Within DFT-PBEsol, Mn3CuAl4 [Pmmm] (-2.4% biaxial strain parallel to (001)) is found to have a unit-cell edge length a of 2.781 Å, a cell length b of 4.076 Å, a unit-cell edge length c of 8.470 Å, a D_calc of 5.816 g/cm3, a mean nearest-neighbour distance of 2.467 Å and a shortest Cu nearest-neighbour distance of 2.467 Å.

ordered GeTe0.5S1.5 [C2] (uniaxial strain ε = -1% along [010]) was studied in hybrid DFT (HSE06), where its unit-cell edge length a equals 10.80 Å, its cell length b equals 5.731 Å, its unit-cell edge length c equals 6.135 Å, its D_calc equals 3.713 g/cm3, its mean nearest-neighbour distance equals 2.286 Å and its shortest Ge nearest-neighbour distance equals 2.231 Å.

Within DFT (r2SCAN), Zr2SiC [P6_3/mmc] (+0.5% biaxial strain parallel to (0001)) is found to have a unit-cell edge length a of 3.341 Å, a unit-cell edge length c of 13.51 Å, a D_calc of 5.659 g/cm3, a mean nearest-neighbour distance of 2.450 Å, a shortest C nearest-neighbour distance of 2.319 Å and a longest C bond length in the first coordination shell of 2.319 Å.

Ca3InNSb2 [Immm] was studied in DFT (r2SCAN), where its unit-cell edge length a equals 4.619 Å, its cell length b equals 4.739 Å, its unit-cell edge length c equals 15.96 Å, its D_calc equals 4.682 g/cm3 and its mean nearest-neighbour distance equals 2.631 Å.

Ca5Au2 [C2/c] (uniaxial strain ε = -1.2% along [010]) was studied in DFT (r2SCAN), where its unit-cell edge length a equals 16.88 Å, its cell length b equals 6.831 Å, its unit-cell edge length c equals 7.765 Å, its D_calc equals 4.448 g/cm3, its mean nearest-neighbour distance equals 3.013 Å and its shortest Au nearest-neighbour distance equals 2.981 Å. Experimentally, Ca5Au2 (C2/c) has a = 16.857, b = 6.809, c = 7.746 Å (diffraction, on the paper's own axes).

Within DFT-PBEsol, Ni3In2Se2 shandite (uniaxial strain ε = +0.5% along [1-100]) is found to have a unit-cell edge length a of 5.366 Å, a unit-cell edge length c of 14.07 Å, a D_calc of 8.034 g/cm3, a mean nearest-neighbour distance of 2.403 Å, a shortest Ni nearest-neighbour distance of 2.270 Å and a longest Ni bond length in the first coordination shell of 2.270 Å. As measured, unstrained Ni3In2Se2 (R-3m) has a = 5.414, c = 14.202 Å (293 K, X-ray diffraction).

Ti4NbW3Cu4 [Fmm2] was studied in DFT (r2SCAN), where its unit-cell edge length a equals 6.326 Å, its cell length b equals 6.328 Å, its unit-cell edge length c equals 17.73 Å, its D_calc equals 10.20 g/cm3 and its mean nearest-neighbour distance equals 2.642 Å.

Within DFT (r2SCAN), Ti2WAl2 [C2/m] (+1.2% biaxial strain parallel to (001)) is found to have a unit-cell edge length a of 13.06 Å, a cell length b of 4.528 Å, a unit-cell edge length c of 2.798 Å, a D_calc of 6.839 g/cm3, a mean nearest-neighbour distance of 2.664 Å and a shortest Ti nearest-neighbour distance of 2.713 Å.

Within DFT (r2SCAN), Ni4Al [I4/m] is found to have a unit-cell edge length a of 5.528 Å, a unit-cell edge length c of 3.558 Å, a D_calc of 7.995 g/cm3 and a mean nearest-neighbour distance of 2.441 Å.

C12H36Cl12O6S6Tc3 [P-1] was studied in r²SCAN+rVV10, where its unit-cell edge length a equals 8.567 Å, its cell length b equals 8.805 Å, its unit-cell edge length c equals 13.69 Å, its D_calc equals 1.997 g/cm3, its mean nearest-neighbour distance equals 1.408 Å and its shortest Cl nearest-neighbour distance equals 2.307 Å. When C12H36Cl12O6S6Tc3 (P-1) is measured, a = 8.703, b = 8.968, c = 13.901 Å (200 K, X-ray diffraction, on the paper's own axes).

InB3P3As [Cm] was studied in DFT (r2SCAN), where its unit-cell edge length a equals 13.00 Å, its cell length b equals 3.441 Å, its unit-cell edge length c equals 6.137 Å, its D_calc equals 4.244 g/cm3, its mean nearest-neighbour distance equals 2.070 Å and its conventional unit cell angle β equals 116.0 °.

Cd5ZnSSe5 [P3m1] (-2% biaxial strain parallel to (0001)) was studied in hybrid DFT (HSE06), where its unit-cell edge length a equals 4.173 Å, its unit-cell edge length c equals 21.34 Å, its D_calc equals 5.440 g/cm3, its mean nearest-neighbour distance equals 2.576 Å, its shortest S nearest-neighbour distance equals 2.491 Å and its longest S bond length in the first coordination shell equals 2.543 Å.